Simulation summary

Calculations on As3Bi2O12Sb3 in P-1, no. 2 with HSE06 yield a computed VBM–CBM gap of 3.6 eV.
Calculations on CaO2Zn in Pnma, no. 62 with r²SCANh yield a computed VBM–CBM gap of 3.6 eV.
Calculations on Ca5Si2N6 in C2/m with DD-r²SCANH yield a computed VBM–CBM gap of 4.2 eV.
With HSE06, we obtain for B2C2Mg in Pbcm, no. 57 a computed VBM–CBM gap of 1.7 eV.
With GW (G0W0@r²SCAN), we obtain for Mg3Zn5Pt4O16 in P2/m (start: r²SCAN) a computed VBM–CBM gap of 3.0 eV.
Calculations on BaNb2O6 in C2/m, no. 12 with r²SCAN yield a computed VBM–CBM gap of 3.9 eV. In experiments on BaNb2O6 (C2221), the band gap is 3.84 eV (powder, diffuse reflectance).
Calculations on AsBCaO5 in C2/c, no. 15 with DD-RSH-CAM with spin-orbit coupling yield a computed VBM–CBM gap of 6.4 eV.
Calculations on F3Tl in Pnma, no. 62 with r²SCAN+rVV10 yield a computed VBM–CBM gap of 1.9 eV.
Calculations on BaFNSr in R3m, no. 160 with r²SCAN+rVV10 yield a computed VBM–CBM gap of 1.7 eV.
Calculations on Cs3Li3RbTe3 in P4/nmm, no. 129 with HSE06 yield a computed VBM–CBM gap of 0.0 eV.
With r²SCANh, we obtain for AuLa2Rb3S4 in R-3m, no. 166 a computed VBM–CBM gap of 3.0 eV.
With HSE06, we obtain for β-H2O4U a computed VBM–CBM gap of 4.7 eV.
Calculations on CuLa8Na3Nb4O24 in P-1, no. 2 with HSE06 yield a computed VBM–CBM gap of 2.8 eV.
With r²SCAN, we obtain for trirutile Fe2O6Te a computed VBM–CBM gap of 1.4 eV.
With r²SCAN, we obtain for TaCo2Zn in Fm-3m a computed VBM–CBM gap of 0.0 eV.
Calculations on RuPt3 in R-3m with r²SCAN yield a computed VBM–CBM gap of 0.0 eV.